First-principles data

crystal & space group & system & measured & method & remark & highest phonon wavenumber at q = 0 (without LO–TO splitting) [cm-1] \\
\hline
ZrTe2 & - & sheet, +1% uniaxial strain along a shortest lattice vector, other dimensions held & - & PBEsol & without LO-TO splitting & 213 \\
SnPtS3Se & P3m1 & -1.6% biaxial strain in the (0001) plane & - & PBE+D3(BJ) & without LO-TO splitting & 340 \\
wurtzite CdS & P63mc & at 1 GPa & CdS (F-43m): highest zone-centre phonon = 246 cm⁻¹ (film, 4.1 nm, 100 K, in situ resonant Raman) & PBEsol & without LO-TO splitting & 303 \\
tetragonal HfTa & P4/mmm, #123 & - & - & AM05 & without LO-TO splitting & 99 \\
NaCl-type YAs & - & - & - & PBEsol & without LO-TO splitting & 190 \\
Sc2GaAlN4 & C2/m & - & - & PET-OMat-S (machine-learned potential) & without LO-TO splitting & 641 \\
tetragonal ordered Ta₀.₅Nb₀.₅P & P4/mmm, #123 & - & - & PET-OMAD-S (machine-learned potential) & without LO-TO splitting & 371 \\
rock-salt ScS & - & -0.75% (110) biaxial strain & - & PET-OMAD-S (machine-learned potential) & without LO-TO splitting & 347 \\
trigonal ordered CdSe₀.₅Te₀.₅ & P3m1, #156 & -0.8% (0001) biaxial strain & - & bond-order (force field) & without LO-TO splitting & 216 \\
rhombohedral Sn₃Ge₄Se₄Te₃ & R3m, #160 & - & - & SevenNet-0 (machine-learned potential) & without LO-TO splitting & 178 \\
tetragonal Sr₂NbSnO₆ & I4/m, #87 & - & - & MACE-MPA-0 (machine-learned potential) & without LO-TO splitting & 522 \\
trigonal InGaBSb₃ & P3m1, #156 & - & - & PET-OMAD-S (machine-learned potential) & without LO-TO splitting & 529 \\
hcp Cu & - & +2% (0001) biaxial strain & - & EAM (force field) & without LO-TO splitting & 265 \\
cubic Ag₂O & Pn3̄m, #224 & -0.5% (001) biaxial strain & unstrained Ag2O (Pn-3m): highest zone-centre phonon = 540 cm⁻¹ (powder, 300 K, far-infrared absorption) & PBEsol & without LO-TO splitting & 570 \\
cubic SrTiO₃ & Pm3̄m, #221 & +1.5% (001) biaxial strain & unstrained SrTiO3 (cubic perovskite, Pm-3m): highest zone-centre phonon = 546.1 cm⁻¹ (single crystal, 300 K, FTIR reflectivity) & PBEsol & without LO-TO splitting & 535 \\
theta-TaN & - & +0.5% (0001) biaxial strain & - & CHGNet 0.3.0 (machine-learned potential) & without LO-TO splitting & 545 \\
trigonal WMoS₂Se₂ & P3m1, #156 & -2.4% (0001) biaxial strain & - & PBE+D3(BJ) & without LO-TO splitting & 447 \\
NaAgSe & P4/nmm & - & - & r²SCAN & doubtful; without LO-TO splitting & 172 \\
cubic ordered Zn₀.₂₅Cd₀.₇₅Te & P4̄3m, #215 & [110] axis strained uniaxially by -3.6% & - & LDA & without LO-TO splitting & 182 \\
tetragonal Si₃C & P4̄m2, #115 & +3.6% equibiaxial strain in (001), other strain components zero & - & Tersoff (force field) & without LO-TO splitting & 789 \\
merenskyite (PdTe₂) & - & - & - & PBEsol & without LO-TO splitting & 185 \\
monoclinic InB₃O₆ & C2, #5 & constrained to the BiB₃O₆ lattice & - & PBE & without LO-TO splitting & 1366 \\
cubic PbSnHfTiO₆ & F4̄3m, #216 & - & - & MACE-MPA-0 (machine-learned potential) & without LO-TO splitting & 791 \\
rhombohedral In₄Al₃P₇ & R3m, #160 & - & - & PET-MAD-S 1.6 (machine-learned potential) & without LO-TO splitting & 456 \\
B2 ScRu & Pm3̄m, #221 & - & - & PW91 & without LO-TO splitting & 216 \\
InS & - & two-dimensional (2D) nanosheet & - & PBE & without LO-TO splitting & 279 \\
trigonal AlBNAs & P3m1, #156 & - & - & LDA & without LO-TO splitting & 1134 \\
tetragonal ZrO₂ & I4₁/amd, #141 & constrained to the TiO₂ lattice & unstrained ZrO2 (monoclinic, P21/c): highest zone-centre phonon = 757 cm⁻¹ (highest Raman-active mode, Raman spectroscopy) & rev-vdW-DF2 & without LO-TO splitting & 880 \\
rhombohedral YAlO₃ & R3̄c, #167 & [0001] axis strained uniaxially by -1.2% & - & PET-OMat-S (machine-learned potential) & without LO-TO splitting & 747 \\
SiGe & P-3m1 & +2.4% biaxial strain in the (11-20) plane & Si0.5Ge0.5 (diamond-type random alloy, Fd-3m): highest zone-centre phonon = 490 cm⁻¹ (film, 300 K, Raman scattering) & LDA & without LO-TO splitting & 472 \\
tetragonal ordered HgSe₀.₅Te₀.₅ & P4̄m2, #115 & - & - & PBEsol & without LO-TO splitting & 150 \\
4H-Ag & P63/mmc & +1.5% uniaxial strain along [1-100] & - & MACE-MPA-0 (machine-learned potential) & without LO-TO splitting & 146 \\